| Crystal | Space group | System | Theory | Remark | Result | measured |
|---|---|---|---|---|---|---|
| KMgSb | P4/nmm | (001) biaxial strain, ε∥ = -3%, ε⊥ = 0 | GGA-PBE | - | frequency of the lowest Γ-point optical mode (negative values denote imaginary frequencies) 75.54 cm⁻¹ | - |
| ordered Pb2ZnSe0.5Te2.5 | Pm | -2.4% isotropic strain within the (010) plane | GGA-PBE | - | strain energy per atom 5.389 meV atom⁻¹; mean in-plane normal stress in the tension-positive convention -1.034 GPa | - |
| ScY2AlO6 | R3 | - | GGA-PBEsol | - | mass density 4.787 g/cm³; average nearest-neighbor distance 2.019 angstrom; lattice constant a 5.437 angstrom; lattice parameter c 14.06 angstrom; average distance from the Y site to its 6 nearest neighbors 2.261 angstrom | - |
| ZrP | Fm-3m | at 5 GPa | r2SCAN meta-GGA | - | lattice constant a 5.232 angstrom; mass density 5.666 g/cm³; average nearest-neighbor distance 2.616 angstrom; minimum first-shell distance around P 2.616 angstrom; maximum distance from P to its first-shell neighbors 2.616 angstrom; volume change -3.242 % | ZrP (NaCl type, Fm-3m) at ambient pressure: a = 5.27 Å; ZrP (α, Fm-3m) at ambient pressure: density = 5.43 g/cm³ (X-ray) |
| WSnSe4 | P-6m2 | - | rev-vdW-DF2 | - | volume per atom 23.1 Å^3/atom | - |
| Y4AgHg2Cd | R-3m | lattice fixed to that of Y4AgHg2In | r2SCAN meta-GGA | - | average nearest-neighbor distance 3.170 angstrom; average distance from the Cd site to its 14 nearest neighbors 3.422 angstrom | - |
| YSc2P3 | P4/mmm | - | PET-MAD-S 1.6 (machine-learned potential) | - | heat of formation -1.73 eV per atom | - |
| ScCu2InO4 | C2/m | - | PBE+U | - | volume per atom 13.9 Å^3/atom | - |
| TaSi5C6 | P3m1 | - | PET-OMAD-S (machine-learned potential) | without LO-TO splitting | highest phonon wavenumber at q = 0 (without LO–TO splitting) 860 cm⁻¹ | - |
| hexagonal FeGe | - | FM state | GGA-PBEsol | - | net spin moment 0.65 μB/atom | FeGe (P213): net moment = 0.5 μB/atom (on a bulk sample) |
| ordered Ge0.75Sn0.25 | P-4m2 | ε_[110] = +1.2%, uniaxial | DFT-LDA | - | computed Eg 0.00 eV | - |
| CoNiIn2 | P4/mmm | (001) biaxial strain, ε∥ = -2.4%, ε⊥ = 0 | GGA-PBEsol | - | density of states within about 0.2 eV of the Fermi energy 0.545 states/eV per atom; mean Fermi velocity ⟨vF⟩ 4.675 10⁵ m/s; spin polarization ratio near the Fermi energy -4.41 %; highest spin moment of any atom 0.581 μB; strain energy per atom 16.73 meV atom⁻¹; mean in-plane normal stress in the tension-positive convention -7.824 GPa | - |
| FeCoMnNi | Pmmm | ε_[100] = +2%, uniaxial | GGA-PBEsol | - | maximum distance from Co to its first-shell neighbors 2.465 angstrom; average Poisson strain -0.657 % | - |
| ordered Mg0.5Zn0.25Hg0.25S0.25Te0.75 | Pmm2 | -0.5% isotropic strain within the (001) plane | GGA-PBEsol | - | reciprocal of the direction-averaged inverse hole effective mass 0.493 mₑ; strain energy per atom 0.216 meV atom⁻¹; mean in-plane normal stress in the tension-positive convention -0.223 GPa | - |
| Li4SrSe2Br2 | P4/mmm | - | GGA-PBEsol | - | conduction-band effective mass 0.65 mₑ | - |
| cubic perovskite SrNbO3 | Pm-3m | +1.2% isotropic strain within the (001) plane | AM05 | doubtful: it includes the strain energy of another functional's geometry | strain energy per atom 11.49 meV atom⁻¹ | - |
| ordered PbZr0.5Ti0.5O3 | Pmm2 | - | GGA-PBE | doubtful | reciprocal of the direction-averaged inverse hole effective mass 0.577 mₑ | - |
| ordered Mg0.5Zn0.5O | P3m1 | - | PBE+D3 | - | computed Eg 1.79 eV | Mg0.5Zn0.5O (alloy): band gap = 4.5 eV (film, metastable solid solution) |
| Cs2RuCl6 | Fm-3m | - | GGA-PBEsol | - | Poisson's ratio (Hill) 0.281; polycrystalline longitudinal sound velocity 2.386 km s⁻¹; isotropic aggregate VS 1.317 km s⁻¹; Debye temperature ΘD from the average sound velocity 142.8 K | - |
| TaRuRhCo | Pmmm | ε_[010] = -1.5%, uniaxial | PET-OMat-S (machine-learned potential) | - | strain energy per atom 2.158 meV atom⁻¹; stress along the uniaxial loading direction (positive for tension) -3.197 GPa | - |
| Sr2CdAlBi4 | I-4m2 | - | GGA-PBEsol | - | density of states within about 0.2 eV of the Fermi energy 0.250 states/eV per atom | - |
| Ta4Ge3C | P-43m | - | DFT-LDA | without LO-TO splitting | highest phonon wavenumber at q = 0 (without LO–TO splitting) 582 cm⁻¹ | - |
| double perovskite MgPb2TeO6 | Fm-3m | (001) biaxial strain, ε∥ = +1.5%, ε⊥ = 0 | AM05 | - | conduction-band effective mass 0.47 mₑ | - |
| HfNbGe2Si2 | C2 | - | MACE-MPA-0 (machine-learned potential) | - | heat of formation -0.43 eV per atom | - |
| Zn2Al2O5 | P63/mmc | - | PBEsol+D3(BJ) | - | computed minimum direct band gap 2.292 eV | - |
| Y2GeSiO7 | Cm | - | GGA-PBEsol | - | volume per atom 13.5 Å^3/atom | - |
| Hf3Se2S4 | P-1 | - | WC | doubtful: it includes the strain energy of another functional's geometry | heat of formation -1.64 eV per atom | - |
| Sc3TaO7 | C2221 | +1.6% biaxial strain in the (010) plane | GGA-PBEsol | - | computed minimum direct band gap 3.372 eV | - |
| Li4AgInPb2 | R-3m | - | TPSS | - | density of states within about 0.2 eV of the Fermi energy 0.320 states/eV per atom | - |
| HgZnGaAs2 | P2/m | - | GGA-PBE | - | average distance from the Hg site to its 8 nearest neighbors 3.302 angstrom | - |
| Cs2PbCdBr6 | P4/mmm | - | PET-OMat-S (machine-learned potential) | without LO-TO splitting | highest phonon wavenumber at q = 0 (without LO–TO splitting) 150 cm⁻¹ | - |
| ordered Ba0.5Sr0.5ZrO3 | Pmm2 | ε_[010] = -1%, uniaxial | GGA-PBEsol | - | strain energy per atom 1.330 meV atom⁻¹; stress along the uniaxial loading direction (positive for tension) -2.738 GPa | - |